Computed values

We ran PBEsol+D3(BJ) on FNa<sub>3</sub>Te [Pm-3m] ((001) plane strained biaxially by +1%) and found that its harmonic mean of the directional hole effective masses is 0.744 m_e, its strain energy E<sub>s</sub> is 0.699 meV atom⁻¹ and its mean in-plane stress (negative in compression) is 0.817 GPa.
When As<sub>2</sub>CsSe<sub>7</sub>V [C2] is calculated with MACE-MPA-0 (machine-learned potential), the E<sub>form</sub> is -0.39 eV/atom.
When CsCl-type AsU is calculated with LDA, the volume is 19.9 Å3/atom. As measured, AsU (Fm-3m) has a volume of 23.96 Å³/atom (diffraction).
When MgSe2 [C2/c] is calculated with PBEsol, the volume is 24.1 Å3/atom.
When 3C-CSi ((111) plane strained biaxially by +1%) is calculated with MEAM (force field), the volume is 10.5 Å3/atom. When unstrained CSi (F-43m) is measured, the volume is 10.35 Å³/atom (diffraction).
We ran PBEsol on Mn2PdAu3 [Cmmm] and found that its net spin moment is 0.00 μB per atom.
When CrN<sub>4</sub>NbTa<sub>2</sub> [R3m] is calculated with r2SCAN, the calculated density is 11.30 g/cm³, the mean nearest-neighbor separation is 2.155 Å, the cell length a is 3.070 Å, the c lattice constant is 30.39 Å and the Ta-site bond length averaged over the 6 nearest neighbours is 2.179 Å.
We ran HSE06 on Hg<sub>5</sub>PbS<sub>4</sub>Se<sub>2</sub> [P3m1] and found that its computed band gap is 0.31 eV.
When AuPd [R-3m] is calculated with SevenNet-l3i5 (machine-learned potential), the E<sub>form</sub> is -0.07 eV/atom.
We ran PBEsol on ZrNi6Zn [P-6m2] and found that its calculated density is 8.927 g/cm³, its mean nearest-neighbor separation is 2.488 Å, its cell length a is 5.158 Å, its c lattice constant is 4.107 Å and its Zr-site bond length averaged over the 12 nearest neighbours is 2.585 Å.
We ran MACE-MPA-0 (machine-learned potential) on ZnHfO3 [R-3] and found that its wavenumber of the lowest-lying optical phonon at the Brillouin zone centre (negative if imaginary) is 102.8 1/cm.
We ran PBEsol+SOC on BaCoO2 [P4/nmm] (remark: not the ground state) and found that its density of states within about 0.2 eV of the Fermi energy is 0.801 states/eV per atom, its highest spin moment of any atom is 2.394 μ_B and its highest atom-resolved orbital moment m<sub>L</sub> in absolute value is 0.198 μ_B.
When C4H6As10 [P21/c] is calculated with PET-OMat-S (machine-learned potential) (remark: doubtful: it includes the strain energy of another functional's geometry), the E<sub>form</sub> is 0.52 eV/atom.
We ran HSE06 on AgF<sub>3</sub>Li<sub>2</sub> [P-3m1] (pressure: 4.5 GPa) and found that its cell length a is 2.891 Å, its c lattice constant is 7.971 Å, its calculated density is 5.144 g/cm³, its mean nearest-neighbor separation is 2.068 Å, its shortest F–neighbor distance in the first coordination shell is 1.989 Å and its longest F–neighbour distance in the first coordination sphere is 2.011 Å.
When bronze-phase O<sub>2</sub>Ti is calculated with HSE06, the computed minimum direct band gap is 4.549 eV. Measurements on O2Ti (anatase, I41/amd) find a smallest direct gap of 3.98 eV (experiment quoted from earlier work).
We ran rMS-RPBEl on RhGe2 [Fm-3m] and found that its E<sub>form</sub> is -0.39 eV/atom.
When YPt2Ge2 [P4/nmm] (at 9 GPa) is calculated with r2SCAN, the wavenumber of the lowest-lying optical phonon at the Brillouin zone centre (negative if imaginary) is 57.19 1/cm.
When IrO<sub>6</sub>RbSb [P312] (shear strain of +1.8% between the [11-20] and [0001] directions) is calculated with r2SCAN (remark: doubtful: the gap is so narrow that the bands may be crossed or inverted), the computed band gap is 0.10 eV.
When Ac<sub>2</sub>HfN<sub>2</sub>S<sub>2</sub> [I4/mmm] is calculated with PBEsol, the photon energy at which the absorption coefficient reaches 10 μm⁻¹ is 2.620 eV, the reflectance (589 nm) is 27.54 %, the RI at 589 nm is 3.185, the absorption index k at 589 nm is 0.258, the RI at 193 nm is 2.343 and the absorption index k at 193 nm is 2.043.
When O<sub>8</sub>Sr<sub>6</sub>Ta [Fm-3m] is calculated with SOGGA, the volume is 17.1 Å3/atom.
We ran PBEsol on Cd<sub>4</sub>Co [Ibam] and found that its volume is 19.1 Å3/atom.
When Al2B4SbAs5 [Cm] is calculated with SevenNet-l3i5 (machine-learned potential), the shear modulus (VRH average) is 40.23 GPa, the Hill Young's modulus E<sub>H</sub> is 102.8 GPa, the VRH Poisson's ratio is 0.277, the empirically estimated Vickers hardness is 6.075 GPa, the longitudinal wave velocity of the polycrystalline aggregate is 5.235 km/s and the aggregate shear-wave velocity V<sub>S</sub> is 2.908 km/s.
We ran r2SCAN on Pb<sub>3</sub>U [P4/mmm] and found that its volume is 28.8 Å3/atom. As measured, Pb3U (Pm-3m) has a volume of 27.49 Å³/atom (diffraction).
We ran HSEsol on Hf<sub>2</sub>Se<sub>6</sub>Ti [C2/m] (ε_[010] = +1%, uniaxial) and found that its computed band gap is 0.61 eV.